DFT results

Within PET-OMat-S (machine-learned potential), KTiSe2 (R3m) is found to have a cell volume per atom of 24.5 Å^3/atom.

Ti6Ni7Ga16 (Fm-3m) (under 3 GPa pressure) was studied in DFT-LDA, where its density of electronic states g(E) within roughly 0.4 eV on either side of the Fermi level equals 0.429 states/eV per atom.

MnNi3 (P-6m2) was studied in DFT-LDA, where its enthalpy of formation equals 0.02 eV atom⁻¹.

Within DFT (PBEsol), Ga2Se3 (digallium triselenide) (P6122) (under 6 GPa pressure) is found to have a volume change of -12.24 %.

Hf3GeO8 (P-43m) ((111) biaxial strain, ε = +2%) was studied in HSE06@PBE, where its computed smallest valence-to-conduction band gap at the same k-point equals 6.136 eV.

Ti2HfMoC4 (C2/m) (-1.2% [010] uniaxial strain) was studied in DFT-LDA, where its computed bandgap energy equals 0.00 eV.

Within DFT (PBEsol), InGa2N3 (Cm) (-1% [010] uniaxial strain) is found to have a CBM effective mass of 0.09 m0.

bixbyite indium(III) oxide was studied in DFT (PBE), where its computed smallest valence-to-conduction band gap at the same k-point equals 1.136 eV. In experiments on it, the band gap is 2.9 eV (bixbyite, direct).

Within rev-vdW-DF2, Sn4S2SeTe (Pm) is found to have an enthalpy of formation of -0.47 eV atom⁻¹.

Within MACE-MPA-0 (machine-learned potential), BaCO3 (barium carbonate) (P63/mmc) is found to have a cell volume per atom of 14.6 Å^3/atom. As measured, BaCO3 (Pnma) has a volume of 15.23 Å³/atom (diffraction).

InSb (indium(III) antimonide) (Immm) ((100) biaxial strain, ε = -0.5%) was studied in r2SCAN+D4, where its density of electronic states g(E) within roughly 0.2 eV on either side of the Fermi level equals 0.367 states/eV per atom and its mean magnitude of the group velocity on the Fermi surface equals 13.42 10⁵ m/s.

Within RPBE, Na2BiSbTe4 (C2/m) is found to have a computed smallest valence-to-conduction band gap at the same k-point of 1.252 eV.

CsKI2 (P-3m1) was studied in GW (G0W0 from PBE), where its computed smallest valence-to-conduction band gap at the same k-point equals 5.754 eV.

Within DFT (PBEsol), Mg2HgZnSe4 (Cm) is found to have a cell volume per atom of 25.9 Å^3/atom.

Within PET-OMat-S (machine-learned potential), MgPb2SSe2 (P-3m1) is found to have a lowest zone-center optical phonon frequency (negative if imaginary) of 43.67 cm^-1.

Within DFT (PBEsol), CrH2 (Fm-3m) (remark: not the ground state) is found to have a cell volume per atom of 5.5 Å^3/atom.

Within r2SCAN meta-GGA, MgFeCr4O8 (Imm2) (+1.5% uniaxial strain along [100]) is found to have a total magnetic moment per atom of 0.29 μ_B/atom.

CuCrO2 (cuprous chromite) (C2/m) (under 5 GPa pressure) was studied in DFT (PBEsol), where its total magnetic moment per atom equals 0.00 μ_B/atom.

Cd3Hg3Zn2Se8 (Cmm2) ((001) biaxial strain, ε = +2.4%) was studied in PET-OMat-S (machine-learned potential), where its total energy per atom referenced to zero strain equals 4.614 meV per atom and its mean biaxial stress (tension positive) equals 1.068 GPa.

Within revPBE, TiSiO4 (Cmmm) (+1.5% uniaxial strain along [001]) is found to have a total energy per atom referenced to zero strain of 2.635 meV per atom and a stress along the uniaxial loading direction (positive for tension) of 5.984 GPa.

Within GFN1-xTB (tight binding), ZrSi7C8 (P3m1) is found to have a CBM effective mass of 4.41 m0.

Al3GaO6 (R-3) (R-3 order with 50% unlike pairs) was studied in MACE-MPA-0 (machine-learned potential), where its cell volume per atom equals 9.0 Å^3/atom.

Within GW (G0W0 from PBE), MgZnO2 (P3m1) ((0001) biaxial strain, ε = +1.2%) is found to have a computed bandgap energy of 3.32 eV. As measured, Mg0.5Zn0.5O (alloy) has a band gap of 4.5 eV (film).

Ba4Hf3ZrO10S2 (P4mm) ((001) biaxial strain, ε = +2%) was studied in DFT (PBE), where its a equals 6.078 Å, its c-axis lattice parameter equals 9.243 Å, its calculated density equals 6.808 g/cm^3, its mean NN distance equals 2.339 Å, its shortest bond length from Ba to its first coordination sphere equals 2.979 Å and its longest Ba bond length in the first coordination shell equals 3.047 Å.